Simulation summary

RPBE gives trigonal Mo7WN8 (space group P3m1, no. 156) an electronic density of states near the Fermi level (within about 0.4 eV) of 0.403 states/eV per atom.
PBE gives hexagonal FeLuO3 (space group P63cm, no. 185) (-1.6% uniaxial strain parallel to [0001]) a mean atomic volume of 12.0 Å3/atom. Measurements on unstrained FeLuO3 (Pnma) find a volume of 10.94 Å³/atom (diffraction).
PBE gives monoclinic Zn2CdMgTe4 (space group Cm, no. 8) (biaxially strained by +1.5% in the (001) plane) a direction-averaged hole mass mh (harmonic mean) of 0.218 m_e, an E(ε) − E(0) of 2.360 meV/atom and an average in-plane normal stress (+ tensile, − compressive) of 0.834 GPa.
SevenNet-l3i5+D3(BJ) (machine-learned potential) predicts that rhombohedral Sb2Te3 (space group R-3m, no. 166) has a mean atomic volume of 31.4 Å3/atom. Measurements on it find a volume of 31.97 Å³/atom (302 K, diffraction).
PBEsol gives rhombohedral Fe3Ta3S8 (space group R-3m, no. 166) a calculated bandgap of 0.00 eV.
PBE gives an isolated sheet of SnHfS2Se2 a formation energy per atom of -0.84 eV per atom.
TASK gives Sn2Ge3Te5 (space group Cm) (+0.8% biaxial strain in the (001) plane) a calculated bandgap of 0.63 eV.
r2SCAN predicts that hexagonal Pd3Pt3GeSi2 (space group P-62m, no. 189) (+3.6% biaxial (0001) strain at constant perpendicular cell length) has an average nearest-neighbor distance ⟨dNN⟩ of 2.486 Å, a min. Pd–1NN distance of 2.587 Å and a longest Pd bond length in the first coordination shell of 2.972 Å.
PET-OMAD-S (machine-learned potential) predicts that trigonal Nb2Si4C3Ge3 (space group P3m1, no. 156) (remark: without LO-TO splitting) has a maximum zone-center phonon frequency (no LO-TO splitting) of 737 cm^-1.
PBEsol predicts that tetragonal GaIn2Sb3 (space group I-4m2, no. 119) has a formation energy per atom of -0.07 eV per atom.
MACE-MPA-0 (machine-learned potential) predicts that rhombohedral Bi2LiNaO6 (space group R3, no. 146) (remark: without LO-TO splitting) has a maximum zone-center phonon frequency (no LO-TO splitting) of 635 cm^-1.
PBEsol predicts that monoclinic TiZr2N3 (space group C2/m, no. 12) (remark: doubtful: it includes the strain energy of another functional's geometry) has an energy per atom referenced to the C2/m-ordered phase with 44% unlike pairs of -5.730 meV/atom.
PET-OMat-S (machine-learned potential) gives monoclinic MnMg3O4 (space group C2/m, no. 12) (+0.75% uniaxial strain parallel to [001]) a mean atomic volume of 10.2 Å3/atom.
PBE+D3(BJ) gives orthorhombic GaAlPAs (space group Pmc21, no. 26) (under +1.2% shear between [001] and [010]) (remark: doubtful: the k-points may have missed a band edge, or a crossing of bands) a calculated bandgap of 1.13 eV.
PBE predicts that orthorhombic RbK5S6 (space group Amm2, no. 38) has a lattice parameter along the a axis of 5.991 Å, a b lattice parameter of 14.98 Å, a lattice parameter c of 8.609 Å, a crystal density of 2.034 g/cc, an average nearest-neighbor distance ⟨dNN⟩ of 2.685 Å and a min. K–1NN distance of 3.157 Å.
PBEsol gives fct PtFe a lattice parameter along the a axis of 2.686 Å, a lattice parameter c of 3.717 Å, a crystal density of 15.54 g/cc and an average nearest-neighbor distance ⟨dNN⟩ of 2.657 Å. Experiment gives it a = 2.722, c = 3.7 Å. Experiment gives PtFe (tetraferroplatinum, tetragonal, P4/mmm) a density of 15.16 g/cm³.
SevenNet-l3i5 (machine-learned potential) gives tetragonal Ag2Se (space group I4/mmm, no. 139) a lowest Γ-point phonon frequency excluding acoustic modes (imaginary reported as negative) of 59.14 cm^-1.
PBEsol gives monoclinic Al3Y2BN6 (space group Cm, no. 8) a mean Y-site bond distance (CN = 4) of 2.218 Å.
PBEsol gives orthorhombic Hf2SrBaO6 (space group Amm2, no. 38) a me* of 0.47 m_e.
MACE-MPA-0 (machine-learned potential) predicts that CuPt-ordered GaAlAs2 (space group R3m, no. 160) has a mean atomic volume of 23.5 Å3/atom.
PET-OMat-S (machine-learned potential) gives orthorhombic GaInScN3 (space group Imm2, no. 44) (biaxially strained by -1.2% in the (001) plane) a mean atomic volume of 14.0 Å3/atom.
MACE-MPA-0+D3(BJ) (machine-learned potential) predicts that rhombohedral NbCuS3 (space group R3c, no. 161) has a mean atomic volume of 17.8 Å3/atom.
GFN1-xTB (tight binding) predicts that rhombohedral Ga3In2As5 (space group R3m, no. 160) (biaxially strained by +1% in the (0001) plane) has an E(ε) − E(0) of 1.527 meV/atom and an average in-plane normal stress (+ tensile, − compressive) of 0.969 GPa.
r2SCAN gives YInN2 (space group P3m1) (remark: doubtful) a direction-averaged hole mass mh (harmonic mean) of 0.466 m_e.
LDA predicts that orthorhombic SnIn3 (space group Cmmm, no. 65) (biaxially strained by +1.5% in the (010) plane) (remark: without LO-TO splitting) has a maximum zone-center phonon frequency (no LO-TO splitting) of 115 cm^-1.
PBE gives FeS (space group P63/mmc) a formation energy per atom of -0.25 eV per atom. Experimentally, FeS (α, P-62c) has a formation enthalpy of -95.06 kJ/mol (298.15 K).
PBE+D3(BJ) gives alpha-PbO (biaxially strained by -1.5% in the (001) plane) a lowest Γ-point phonon frequency excluding acoustic modes (imaginary reported as negative) of 82.10 cm^-1.
GFN1-xTB (tight binding) predicts that monoclinic Al6P5As (space group Cm, no. 8) has a mean atomic volume of 22.8 Å3/atom.
PBEsol gives CuAgNiGa (space group F-43m) an electronic density of states near the Fermi level (within about 0.2 eV) of 0.442 states/eV per atom and an average band velocity magnitude at EF of 7.770 10⁵ m/s.
EAM (force field) gives 4H-Ag (space group P63/mmc) (started as P63/mmc) a B0 of 104 GPa. Experiment gives Ag (Fm-3m) a bulk modulus of 100 GPa (approximate value).
r2SCAN gives trigonal HgCd3S4 (space group P3m1, no. 156) (lattice fixed to that of Cd3HgSe4) a calculated bandgap of 0.67 eV.
PBEsol gives monoclinic Al4Ga4P7Sb (space group Pm, no. 6) a crystal density of 3.546 g/cc, an average nearest-neighbor distance ⟨dNN⟩ of 2.373 Å, a lattice parameter along the a axis of 6.785 Å, a b lattice parameter of 3.918 Å, a lattice parameter c of 12.98 Å and a β (conventional cell) of 100.1 degrees.